Computed values

When Sr2AuIn5 (Cmcm) is calculated with r2SCAN, the E_form is -0.53 eV atom⁻¹.

When FePt3 (P-6m2) is calculated with r2SCAN, the E_form is -0.17 eV atom⁻¹. Experimentally, FePt3 (Pm-3m) has a formation enthalpy of -82.6 kJ/mol (give or take 0.024).